trigonal BaGeTeO6 [P312, no. 149] was studied in HSE06 hybrid DFT, where its calculated bandgap equals 5.07 eV.

Rb2Sb4S7 [P21/c] was studied in HSE06 hybrid DFT, where its calculated bandgap equals 1.86 eV.

monoclinic CrPSe2S2 [C2/m, no. 12] was studied in HSE06 hybrid DFT, where its calculated bandgap equals 1.46 eV.

Within r2SCAN+rVV10, CaZnTeSe [P3m1] is found to have a calculated bandgap of 2.21 eV.

orthorhombic N3SO2F (fluorosulfuryl azide) [P2_12_12_1, no. 19] was studied in TASK, where its calculated bandgap equals 5.33 eV.

Within HSE06 hybrid DFT, m-zirconia is found to have a calculated bandgap of 5.21 eV. Measurements on ZrO2 (P21/c) find a band gap of 5.5 eV.

In3AlN4 [Cm] was studied in DD-RSH-CAM with spin-orbit coupling, where its calculated bandgap equals 1.53 eV.

Within r2SCAN meta-GGA, cubic CsRh4Sb12 [Im-3, no. 204] is found to have a calculated bandgap of 0.00 eV.

Within TASK, Y3InS6 [R3] is found to have a calculated bandgap of 2.97 eV.

Within TASK, Mg2HgTe3 [Cc] is found to have a calculated bandgap of 2.35 eV.

Within HSE06 hybrid DFT, cubic Rb3BiO3 [P2_13, no. 198] is found to have a calculated bandgap of 4.40 eV.

Within r2SCAN+rVV10, cubic MgCu2 [Fd-3m, no. 227] is found to have a calculated bandgap of 0.00 eV. Measurements on it find a band gap of 0 eV (metallic, no gap).

K4Bi2O5 [P-1] was studied in HSE06 hybrid DFT, where its calculated bandgap equals 3.69 eV.

Within HSE06 hybrid DFT, Y2SiSe [I41/amd] is found to have a calculated bandgap of 0.00 eV.

tetragonal NbNi4 [I4/m, no. 87] was studied in r2SCAN meta-GGA, where its calculated bandgap equals 0.00 eV.

monoclinic TiO(SO4) (titanyl sulfate) [C2/c, no. 15] was studied in HSE06 hybrid DFT, where its calculated bandgap equals 4.33 eV.

orthorhombic Zn(C2H5N5)(CO3) [Pna2_1, no. 33] was studied in an optimally tuned hybrid with spin-orbit coupling, where its calculated bandgap equals 7.54 eV.

Within r2SCAN+rVV10, CdBe2Se3 [Cmc21] is found to have a calculated bandgap of 2.94 eV.

Within r2SCAN meta-GGA, orthorhombic Ho3S4 [Cmmm, no. 65] (remark: 4f levels left out) is found to have a calculated bandgap of 0.00 eV.

orthorhombic HfMoO4 [Cmmm, no. 65] was studied in r2SCAN0, where its calculated bandgap equals 2.52 eV.

Within DD-r2SCANH with spin-orbit coupling, SrTiN2 [P4/nmm] is found to have a calculated bandgap of 2.12 eV. In the lab, SrTiN2 (P4/nmm) shows a band gap of 1.63 eV (polycrystal, optical absorption edge).

tetragonal Ti4GeSb2 [I4/mcm, no. 140] was studied in r2SCAN meta-GGA, where its calculated bandgap equals 0.00 eV.

Within HSE06 hybrid DFT, rhombohedral Mg3MoO6 [R-3, no. 148] is found to have a calculated bandgap of 3.95 eV.

orthorhombic ScAsO3 [Pnma, no. 62] was studied in HSE06 hybrid DFT, where its calculated bandgap equals 3.21 eV.

CoSnF6 [R-3] was studied in HSE06 hybrid DFT, where its calculated bandgap equals 4.10 eV.

Within HSE06 hybrid DFT, tetragonal RbZn4P3 [P4/mmm, no. 123] is found to have a calculated bandgap of 0.95 eV.

Within HSE06 hybrid DFT, IrSbTe [P213] is found to have a calculated bandgap of 1.26 eV.

monoclinic LaNb3O9 [C2/m, no. 12] was studied in DD-RSH-CAM with spin-orbit coupling, where its calculated bandgap equals 4.11 eV. Experiment gives LaNb3O9 (perovskite) a band gap of 3.22 eV.

Within DD-RSH-CAM with spin-orbit coupling, trigonal Mg2HgF6 [P-31m, no. 162] is found to have a calculated bandgap of 8.69 eV.

NiGaSn [F-43m] was studied in r2SCAN meta-GGA, where its calculated bandgap equals 0.00 eV.

orthorhombic AgHgSeF [Pmma, no. 51] was studied in an optimally tuned hybrid with spin-orbit coupling, where its calculated bandgap equals 1.49 eV.

Within r2SCAN+rVV10, ErPdSb [F-43m] (remark: 4f levels left out) is found to have a calculated bandgap of 0.26 eV. As measured, it has a band gap of 0.28 eV (polycrystal, Arrhenius slope of high-temperature resistivity).